First-principles data

1. δ-TiH2 [Fm-3m]: LDA volume 7 A^3/atom; vs experimental value: volume 7.25 Å³/atom (diffraction)
2. Cu10AlPt [P-62m]: SCAN+rVV10 volume 12 A^3/atom
3. ordered In0.875Ga0.125Se0.5S0.5 [P3m1], under uniaxial strain of -1.5% in the [0001] direction: HSE06+D3 volume 28 A^3/atom
4. HfGeO4 [I-4m2]: SevenNet-l3i5+D3(BJ) (machine-learned potential) volume 12 A^3/atom; vs experimental value: HfGeO4 (I41/a): volume 10.34 Å³/atom (diffraction)
5. PbO2 [Pnma], under biaxial strain of -1.5% in the (010) plane: MACE-MPA-0 (machine-learned potential) volume 14 A^3/atom; vs experimental value: unstrained PbO2 (P42/mnm): volume 13.88 Å³/atom (diffraction)
6. Ag4Au4Ge [I4/mmm]: r2SCAN+SOC volume 17 A^3/atom
7. Bi9Cd4Sr9 [Pbam]: r2SCAN volume 35 A^3/atom
8. GaFe [Pm-3m]: PET-OMat-S (machine-learned potential) volume 12 A^3/atom; vs experimental value: GaFe (R-3m): volume 13.33 Å³/atom (diffraction)